{"formula": "Sc4CoAg3", "sg": "P4/mmm", "xc": "PET-OMat-S (machine-learned potential)", "lowest optical phonon frequency at Γ (imaginary shown as negative) [cm⁻¹]": 55.95}
{"formula": "InGaS3", "sg": "P61", "case": "at 4.5 GPa", "xc": "M08-SO", "calculated Eg [eV]": 5.29, "experiment": "InGaS3 (P61) at ambient pressure: band gap 2.73 eV (imaging spectroscopic ellipsometry)"}
{"formula": "Y2Au3Si", "sg": "Pmm2", "case": "(100)-plane biaxial strain: +1.5%", "xc": "MS-PBEl", "electronic density of states near the Fermi level (within about 0.2 eV) [states/eV per atom]": 0.432}
{"formula": "Ba2YFe3O8", "sg": "P4/mmm", "case": "(100)-plane biaxial strain: -2.25%", "xc": "r2SCAN meta-GGA", "average volume per atom [Å^3/atom]": 12.7}
{"formula": "Sr2BiI", "sg": "R-3m", "xc": "r2SCAN meta-GGA", "elastic constant C13 [GPa]": 13.84, "elastic constant C33 [GPa]": 31.26, "elastic constant C44 [GPa]": 13.52, "Poisson's ratio (Voigt–Reuss–Hill average)": 0.249, "polycrystalline P-wave velocity [km s⁻¹]": 2.820, "transverse wave speed cT in a polycrystalline solid [km s⁻¹]": 1.631}
{"formula": "ordered Ba1.5Sr0.5PbO4", "sg": "Amm2", "xc": "DD-PBE0", "calculated minimum direct energy gap [eV]": 2.917}
{"formula": "CO2", "sg": "Pa-3", "xc": "r²SCAN+rVV10", "calculated Eg [eV]": 7.35}
{"formula": "CSe2", "sg": "P42/mnm", "case": "sheared by +0.75% between the [110] and [001] axes", "xc": "PBEsol+D3", "calculated Eg [eV]": 2.00}
{"formula": "GeH4", "sg": "I-43m", "xc": "r²SCAN0", "strong-absorption onset (α = 10 μm⁻¹) [eV]": 8.575, "reflectance (589 nm) [%]": 4.699, "RI at 589 nm": 1.554, "Im(ñ) at 589 nm": 0.000, "RI at 193 nm": 1.789, "Im(ñ) at 193 nm": 0.000}
{"formula": "TaMo3Ru10Co2", "sg": "I4/mmm", "case": "P = 7.5 GPa", "xc": "DFT (PBEsol)", "average volume per atom [Å^3/atom]": 13.2}
{"formula": "Cu3GeTe2", "sg": "P63/mmc", "xc": "rev-vdW-DF2", "average volume per atom [Å^3/atom]": 20.0}
{"formula": "Pt2PdTeSe5", "sg": "Cm", "xc": "MACE-MPA-0 (machine-learned potential)", "remark": "doubtful: it relaxed to a cell whose proportions differ from the given one's by over 8%", "modulus of rigidity (Hill average) [GPa]": 17.35, "aggregate Young's modulus Y (VRH) [GPa]": 46.18, "Poisson's ratio (Voigt–Reuss–Hill average)": 0.331, "polycrystalline P-wave velocity [km s⁻¹]": 2.906, "transverse wave speed cT in a polycrystalline solid [km s⁻¹]": 1.462, "Debye temperature ΘD from the average sound velocity [K]": 171.2}
{"formula": "CV2", "sg": "P-3m1", "case": "under uniaxial strain of -1.2% in the [0001] direction", "xc": "r2SCAN meta-GGA", "average Poisson strain [%]": 0.214}
{"formula": "ordered BaSn0.25Ge0.75O3", "sg": "P1", "case": "(001)-plane biaxial strain: +2%", "xc": "r²SCAN0", "calculated Eg [eV]": 5.73}
{"formula": "ordered In0.6Al0.2Ga0.2P0.4As0.6", "sg": "Pm", "case": "under uniaxial strain of -0.8% in the [001] direction", "xc": "HSE06 hybrid DFT", "average volume per atom [Å^3/atom]": 25.0}
{"formula": "Rb2SnSb2", "sg": "Ibam", "xc": "SevenNet-0+D3(BJ) (machine-learned potential)", "heat of formation [eV per atom]": -0.36}
{"formula": "L12 Ni3Sn", "case": "+2.4% axial strain along [001] at fixed cross-section", "xc": "r2SCAN meta-GGA", "average nearest-neighbor distance [Å]": 2.610, "minimum first-shell coordination distance d_min of Sn [Å]": 2.610, "distance from Sn to its farthest first-shell neighbor [Å]": 2.642}
{"formula": "GeO2", "sg": "P6322", "xc": "DFT (PBEsol)", "lowest optical phonon frequency at Γ (imaginary shown as negative) [cm⁻¹]": -95.11, "direction-averaged optical dielectric constant": 2.642, "polarization-averaged long-wavelength refractive index": 1.625, "refractive index difference ne − no": 0.008, "experiment": "GeO2 (P42/mnm): electronic permittivity 4.4 (along c); GeO2 (amorphous): refractive index 1.607 (at 589 nm); GeO2 (hexagonal, P3121): size of the birefringence 0.04"}
{"formula": "SiSb2Te4", "sg": "R3m", "case": "R3m order with 10% unlike pairs", "xc": "r²SCAN+rVV10", "electronic density of states near the Fermi level (within about 0.4 eV) [states/eV per atom]": 0.364, "relative energy vs. the R-3m ordering with 40% heteroatomic pairs [meV per atom]": 27.67}
{"formula": "C9H11ClN2O", "sg": "P-1", "case": "P = 1.5 GPa", "xc": "HISS", "remark": "doubtful: the cell may not be fully relaxed", "me* [m0]": 4.19}
{"formula": "Pd3NiSn2Sb6", "sg": "R-3", "xc": "MACE-MPA-0 (machine-learned potential)", "remark": "without LO-TO splitting", "top zone-centre optical mode [cm⁻¹]": 207}
{"formula": "Ti6Co5Fe", "sg": "Immm", "xc": "MACE-MPA-0 (machine-learned potential)", "modulus of rigidity (Hill average) [GPa]": 48.78, "aggregate Young's modulus Y (VRH) [GPa]": 132.9, "Poisson's ratio (Voigt–Reuss–Hill average)": 0.363, "polycrystalline P-wave velocity [km s⁻¹]": 5.825, "transverse wave speed cT in a polycrystalline solid [km s⁻¹]": 2.704, "Debye temperature ΘD from the average sound velocity [K]": 383.4}
{"formula": "CrTi2Te4", "sg": "C2/m", "case": "collinear up-up-down state", "xc": "DFT (PBEsol)", "average nearest-neighbor distance [Å]": 2.698}
{"formula": "Zr4WN5", "sg": "R-3m", "xc": "r2SCAN meta-GGA", "electronic density of states near the Fermi level (within about 0.2 eV) [states/eV per atom]": 0.392}
{"formula": "CaBi2S4", "sg": "I422", "xc": "evGW0@r²SCAN", "calculated minimum direct energy gap [eV]": 1.551}
{"formula": "MgAuB4", "sg": "P6/mmm", "xc": "DFT-LDA", "heat of formation [eV per atom]": 0.27}
{"formula": "ordered Ta0.5Nb1.5RuSi2", "sg": "Cm", "xc": "DFT (PBEsol)", "electronic density of states near the Fermi level (within about 0.2 eV) [states/eV per atom]": 0.617}
{"formula": "α-quartz SiO2", "sg": "P3221", "case": "sheared by +1.2% between the [11-20] and [0001] axes", "xc": "MACE-MPA-0 (machine-learned potential)", "strain energy [meV per atom]": 0.316, "shear stress σs [GPa]": 0.627}
{"formula": "La2Rh4CoAs3", "sg": "P-4m2", "xc": "DFT (PBEsol)", "D_calc [g/cc]": 9.155, "average nearest-neighbor distance [Å]": 2.597, "length of lattice vector a [Å]": 4.190, "c-axis lattice parameter [Å]": 10.05, "mean bond length between the Co site and its 4 nearest neighbours [Å]": 2.426}
{"formula": "SrSbO3", "sg": "C2/m", "xc": "TASK", "me* [m0]": 0.33}
{"formula": "Ba2Fe2OSe2H2", "sg": "I4/mmm", "xc": "HSE06 hybrid DFT", "largest local magnetic moment (spin contribution) [μ_B]": 3.539}
{"formula": "Ta5VCo10", "sg": "Immm", "case": "+3% biaxial strain in (001), no Poisson relaxation", "xc": "HSE06 hybrid DFT", "electronic density of states near the Fermi level (within about 0.4 eV) [states/eV per atom]": 0.426, "spin polarization near the Fermi level [%]": 29.69, "largest local magnetic moment (spin contribution) [μ_B]": 1.905}